Calculated properties

Calculations on Sr2Ag2PSb in P-6m2 with HSE06 hybrid DFT (remark: doubtful) yield a theoretical band gap of 0.23 eV.

With HSE06@PBE, we obtain for PbGe3O8 in C2/m (+1.6% uniaxial strain along [010], other dimensions held) a theoretical band gap of 1.80 eV.

With HSE06 hybrid DFT, we obtain for tin(II) selenide in No. 11 a theoretical band gap of 0.94 eV. In the lab, SnSe (Pnma) shows a band gap of 0.88 eV (polycrystal, 95% dense, UV-Vis-NIR reflectance).

Calculations on AgBr₆MnSnTl in No. 146 with HSE06 hybrid DFT yield a theoretical band gap of 3.09 eV.